## BiSb3SeTe5 in Cm, #8, ultrathin sheet, number of layers: 1
r²SCAN+rVV10 results
electron affinity: 4.25 eV

## ordered In0.75Ga0.25N(11-20) in R3m, #160, 3.4 Å thick
GGA-PBEsol results
electron affinity: 4.26 eV

## 1T-SnSSe, ultrathin sheet, number of layers: 1
rev-vdW-DF2 results
remark: doubtful
electron affinity: 5.63 eV

## CrSiTe3 in R-3, sheet, 2 layers
rev-vdW-DF2 results
electron affinity: 4.73 eV

## ordered Sn0.5Ge0.5SSe in C2/m, #12, ultrathin sheet, 2-layer slab
PBEsol+D3(BJ) results
electron affinity: 5.56 eV

## ordered In0.5Ga0.5S0.5Te0.5(100) in Pmn2_1, #31, 4.1 Å thick
PBE0@PBE results
electron affinity: 4.33 eV

## ordered In0.5Ga0.5N(11-20) in P3m1, #156, 5.0 Å thick
RPBE results
electron affinity: 4.21 eV

## GeI2 in R-3m, sheet, 2 layers
rev-vdW-DF2 results
electron affinity: 3.96 eV

## wurtzite GaP in P63mc, (11-20) surface, 11.5 Å film
HSE06@PBE results
electron affinity: 3.64 eV
experiment: GaP (F-43m): electron affinity = 3.8 eV

## La2ScFeO6 in P-6m2, (11-20) surface, 7.6 Å film
GGA-PBE results
remark: not the ground state
electron affinity: 2.94 eV

## wurtzite MgTe(10-10), 4.0 Å thick
r²SCAN results
electron affinity: 2.56 eV

## InP, film, in (110) orientation,, ~8 Å thick, outermost P replaced by N
HSE06@PBE results
electron affinity: 5.08 eV

## cubic AlP(110), 17.5 Å thick
HSE06@PBE results
electron affinity: 4.29 eV

## AlCuH4(100) in Cmmm, #65, 5.9 Å thick
WC results
electron affinity: 4.13 eV

## ordered MoS1.5Se0.5 in Pm, #6, ultrathin sheet, 2-layer slab
LDA+SOC results
remark: doubtful
electron affinity: 4.24 eV

## MgO(110) in F-43m, #216, 16.3 Å thick
GGA-PBE results
electron affinity: 2.66 eV
experiment: MgO (Fm-3m): electron affinity = 1 eV

## FeAlF5 in Immm, (100) surface, 9.0 Å film
GGA-PBEsol results
electron affinity: 4.33 eV

## Ga3InAl2Sb6(10-10) in P31m, #157, 6.6 Å thick
PW91 results
electron affinity: 4.30 eV

## 3R-ZrCl2, ultrathin sheet, 3-layer slab
HSE06@PBE results
electron affinity: 2.67 eV

## BiSbTe3 in P2/m, #10, ultrathin sheet, 2-layer slab
HSE results
electron affinity: 4.25 eV

## SnO2 in P3221, (0001) surface, 6.4 Å film
HSE06@PBE results
electron affinity: 6.48 eV
experiment: SnO2 (P42/mnm): electron affinity = 4.8 eV

## VNa3O4(100) in I-42m, #121, 10.0 Å thick
DFT-LDA results
electron affinity: 2.91 eV

## Ga6Se5S, ultrathin sheet
PBE+D3(BJ) results
remark: doubtful
electron affinity: 3.62 eV

## Sc2CSe in P3m1, (11-20) surface, 5.7 Å film
GGA-PBE results
electron affinity: 2.72 eV

## Ag2HgSiTe4 in I-42m, (100) surface, 6.3 Å film
HSEsol results
electron affinity: 4.05 eV

## hexagonal-diamond Ge(10-10), slab thickness 3.5 Å, H-passivated
r²SCAN+rVV10 results
electron affinity: 3.27 eV

## antifluorite Mg2Ge in Fm-3m, (111) surface, 11.1 Å film
PW91 results
electron affinity: 2.79 eV

## KH2N in P42/ncm, (100) surface, 9.9 Å film
r²SCAN results
electron affinity: 1.29 eV

## Bi2Te3 in R-3m, #166, ultrathin sheet, 2-layer slab
HSE06@PBE results
electron affinity: 4.23 eV
experiment: Bi2Te3 (R-3m): electron affinity = 5.2 eV

## 2H-Si(11-20), slab thickness 7.6 Å, H-passivated
GGA-PBE results
electron affinity: 3.24 eV

## AlGaScN3(11-20) in P3m1, #156, 6.4 Å thick
HSE03 results
electron affinity: 2.36 eV

## rutile GeO2(001), 7.2 Å thick
GGA-PBEsol results
electron affinity: 6.46 eV